First-principles data

Within r2SCAN+D4, spinel-type K2Cd(CN)4 is found to have an elastic constant C33 of 22.9 GPa, an elastic constant C44 of 2.3 GPa and an elastic constant C66 of 2.3 GPa.
Within rev-vdW-DF2, 211 MAX phase V2AlC is found to have an elastic constant C33 of 328 GPa, an elastic constant C44 of 152 GPa and an elastic constant C66 of 134 GPa.
Within LDA, Fe3Si (Fm-3m) is found to have an elastic constant C33 of 356 GPa, an elastic constant C44 of 175 GPa and an elastic constant C66 of 175 GPa. Measurements on it find a C44 of 135 GPa (single crystal, 293 K, ultrasonic).
Within r2SCAN+rVV10, LaFe4Sb12 (Im-3) is found to have an elastic constant C33 of 197 GPa, an elastic constant C44 of 54.8 GPa and an elastic constant C66 of 54.8 GPa.
Within PBE+D3, rock-salt CsF (Fm-3m) is found to have an elastic constant C33 of 44.1 GPa, an elastic constant C44 of 7.5 GPa and an elastic constant C66 of 7.5 GPa. Experimentally, it has a C44 of 7.58 GPa (rocksalt).
Within revPBE, w-InN is found to have an elastic constant C33 of 198 GPa, an elastic constant C44 of 46.9 GPa and an elastic constant C66 of 53.3 GPa. When InN (P63mc) is measured, the C33 is 265 GPa (film, grazing-incidence inelastic x-ray scattering), the C44 is 55 GPa (film, grazing-incidence inelastic x-ray scattering) and the C66 is 58 GPa (film, grazing-incidence inelastic x-ray scattering).
Within vdW-DF3-opt2, AgAuTe4 (P2/c) is found to have an elastic constant C33 of 94.7 GPa, an elastic constant C44 of 17.6 GPa and an elastic constant C66 of 34.4 GPa.
ZnWO4 (P2/c) was studied in revTPSS, where its elastic constant C33 equals 282 GPa, its elastic constant C44 equals 66.0 GPa and its elastic constant C66 equals 30.1 GPa.
Within r2SCANh, cubic ThO2 is found to have an elastic constant C33 of 381 GPa, an elastic constant C44 of 78.3 GPa and an elastic constant C66 of 78.3 GPa. Measurements on ThO2 (Fm-3m) find a C44 of 79.7 GPa (cubic, single crystal, 298 K).
Within HSE06, AlB2-type HfB2 is found to have an elastic constant C33 of 479 GPa, an elastic constant C44 of 279 GPa and an elastic constant C66 of 288 GPa.
Within RPBE, Cr2GeC MAX phase (P63/mmc) is found to have an elastic constant C33 of 301 GPa, an elastic constant C44 of 91.1 GPa and an elastic constant C66 of 73.2 GPa.
CaMgSi2O6 diopside was studied in PBE0, where its elastic constant C33 equals 276 GPa, its elastic constant C44 equals 80.2 GPa and its elastic constant C66 equals 69.9 GPa.
NaI (Fm-3m) was studied in SCAN, where its elastic constant C33 equals 36.2 GPa, its elastic constant C44 equals 7.7 GPa and its elastic constant C66 equals 7.7 GPa. In the lab, it shows a C44 of 7.34 GPa (rocksalt).
Within optB86b-vdW, Nb2CAs MAX phase is found to have an elastic constant C33 of 351 GPa, an elastic constant C44 of 173 GPa and an elastic constant C66 of 113 GPa.
cubic BaTiO3 was studied in PBE, where its elastic constant C33 equals 282 GPa, its elastic constant C44 equals 119 GPa and its elastic constant C66 equals 119 GPa. In the lab, it shows a C44 of 108 GPa (cubic, single crystal, paraelectric phase).
Within optB88-vdW, γ-Sn3N4 is found to have an elastic constant C33 of 245 GPa, an elastic constant C44 of 125 GPa and an elastic constant C66 of 125 GPa.
TmPO4 (I41/amd) was studied in HSE06+D3, where its elastic constant C33 equals 410 GPa, its elastic constant C44 equals 89.1 GPa and its elastic constant C66 equals 22.1 GPa. Experimentally, it has a C44 of 67 GPa (zircon, earlier measurement) and a C66 of 16 GPa (zircon, earlier measurement).
Within HSE06+D3, B2 TlBr is found to have an elastic constant C33 of 42.6 GPa, an elastic constant C44 of 10.9 GPa and an elastic constant C66 of 10.9 GPa. In the lab, it shows a C44 of 7.56 GPa (cubic, single crystal, 293 K).
Within LDA, Nb (Im-3m) is found to have an elastic constant C33 of 276 GPa, an elastic constant C44 of 10.1 GPa and an elastic constant C66 of 10.1 GPa. Experiment gives it a C44 of 28.7 GPa (single crystal, 300 K).
Within LAK, Bi4Si3O12 (I-43d) is found to have an elastic constant C33 of 140 GPa, an elastic constant C44 of 50.8 GPa and an elastic constant C66 of 50.8 GPa.
KTaO3 (Pm-3m) was studied in HSE06, where its elastic constant C33 equals 466 GPa, its elastic constant C44 equals 110 GPa and its elastic constant C66 equals 110 GPa. In the lab, it shows a C44 of 99 GPa (cubic perovskite, single crystal, Brillouin scattering).
Cr (Im-3m) was studied in rVV10, where its elastic constant C33 equals 457 GPa, its elastic constant C44 equals 103 GPa and its elastic constant C66 equals 103 GPa. As measured, Cr (Im-3m) has a C44 of 103 GPa (single crystal).
Within HSE06+D3, terbium iron garnet (Tb3Fe5O12) is found to have an elastic constant C33 of 287 GPa, an elastic constant C44 of 79.6 GPa and an elastic constant C66 of 79.6 GPa.
TbB4 (P4/mbm) was studied in vdW-DF-cx, where its elastic constant C33 equals 441 GPa, its elastic constant C44 equals 116 GPa and its elastic constant C66 equals 132 GPa.
Within r2SCAN0, PbFeO(BO3) (Pnma) is found to have an elastic constant C33 of 122 GPa, an elastic constant C44 of 76.9 GPa and an elastic constant C66 of 55.3 GPa.
TiBe12 (I4/mmm) was studied in PBE0, where its elastic constant C33 equals 346 GPa, its elastic constant C44 equals 143 GPa and its elastic constant C66 equals 125 GPa.
FeOCl (Pmmn) was studied in r2SCAN+U+rVV10, where its elastic constant C33 equals 33.7 GPa, its elastic constant C44 equals 13.3 GPa and its elastic constant C66 equals 58.2 GPa.
Within LDA, srebrodolskite (Ca2Fe2O5) is found to have an elastic constant C33 of 205 GPa, an elastic constant C44 of 69.0 GPa and an elastic constant C66 of 65.2 GPa.
chalcopyrite AgGaSe2 was studied in r2SCAN, where its elastic constant C33 equals 66.8 GPa, its elastic constant C44 equals 20.9 GPa and its elastic constant C66 equals 27.3 GPa. In experiments on AgGaSe2 (I-42d), the C33 is 70.7 GPa (inelastic neutron scattering), the C44 is 21.2 GPa (inelastic neutron scattering) and the C66 is 24.7 GPa (inelastic neutron scattering).
Within HSEsol, Nb2SnC MAX phase is found to have an elastic constant C33 of 305 GPa, an elastic constant C44 of 127 GPa and an elastic constant C66 of 92.5 GPa.
Within r2SCANh, perovskite KNiF3 is found to have an elastic constant C33 of 175 GPa, an elastic constant C44 of 40.1 GPa and an elastic constant C66 of 40.1 GPa.
Ti2GeC MAX phase (P63/mmc) was studied in HSEsol, where its elastic constant C33 equals 336 GPa, its elastic constant C44 equals 143 GPa and its elastic constant C66 equals 121 GPa.